PBEsol gives GeSiN2O [Cc] a lattice constant a of 9.148 Å, a lattice constant b of 5.646 Å, a lattice constant c of 4.991 Å, a density of 3.730 g/cm³, a mean distance to the nearest neighbour of 1.699 Å and a β of the conventional cell of 90.69 °. PBE predicts that AlGaNi2 [P4/mmm, no. 123] (-2% biaxial strain in the (110) plane) has a lattice constant a of 4.118 Å, a lattice constant c of 2.869 Å, a density of 7.318 g/cm³, a mean distance to the nearest neighbour of 2.509 Å, a shortest distance from Ga to its first shell of neighbours of 2.509 Å and a longest distance from Ga to its first shell of neighbours of 2.509 Å. PBE gives Mn3Ni3SbP2 [P-6] (+2.4% biaxial strain in the (0001) plane) a lattice constant a of 6.271 Å, a lattice constant c of 3.414 Å, a density of 7.493 g/cm³, a mean distance to the nearest neighbour of 2.357 Å, a shortest distance from Sb to its first shell of neighbours of 2.462 Å and a longest distance from Sb to its first shell of neighbours of 2.764 Å. PBE gives Ge4PdPt3 [Pm, no. 6] (+1.5% biaxial strain in the (010) plane) a lattice constant a of 5.909 Å, a lattice constant b of 3.644 Å, a lattice constant c of 6.306 Å, a density of 12.01 g/cm³, a mean distance to the nearest neighbour of 2.524 Å and a shortest distance from Ge to its first shell of neighbours of 2.516 Å. PBEsol gives Al3Ni2Y [P6/mmm, no. 191] (-1.5% biaxial strain in the (11-20) plane) a lattice constant a of 8.862 Å, a lattice constant c of 3.974 Å, a density of 5.227 g/cm³, a mean distance to the nearest neighbour of 2.527 Å, a shortest distance from Ni to its first shell of neighbours of 2.429 Å and a longest distance from Ni to its first shell of neighbours of 2.484 Å. In experiments on unstrained Al3Ni2Y (HoNi2.6Ga2.4 type, P6/mmm), a = 9.02, c = 4.07 Å. PBE+D3(BJ) gives AlB3N4 [Imm2] a lattice constant a of 2.639 Å, a lattice constant b of 12.72 Å, a lattice constant c of 4.708 Å, a density of 2.425 g/cm³, a mean distance to the nearest neighbour of 1.500 Å and a shortest distance from B to its first shell of neighbours of 1.367 Å. PBEsol predicts that CRh3Y [Pm-3m, no. 221] (+1.5% uniaxial strain along [111]) has a lattice constant a of 4.129 Å, a density of 9.662 g/cm³, a mean distance to the nearest neighbour of 2.232 Å, a shortest distance from Rh to its first shell of neighbours of 2.065 Å, a longest distance from Rh to its first shell of neighbours of 2.065 Å and a mean transverse strain of -0.471 %. As measured, unstrained CRh3Y (Pm-3m) has a = 4.126 Å (powder). PBE+D3(BJ) predicts that ScAuH2F2 [R3m] (at 4.5 GPa) has a lattice constant a of 3.244 Å, a lattice constant c of 24.10 Å, a density of 6.394 g/cm³, a mean distance to the nearest neighbour of 1.909 Å, a shortest distance from F to its first shell of neighbours of 1.832 Å and a longest distance from F to its first shell of neighbours of 2.333 Å.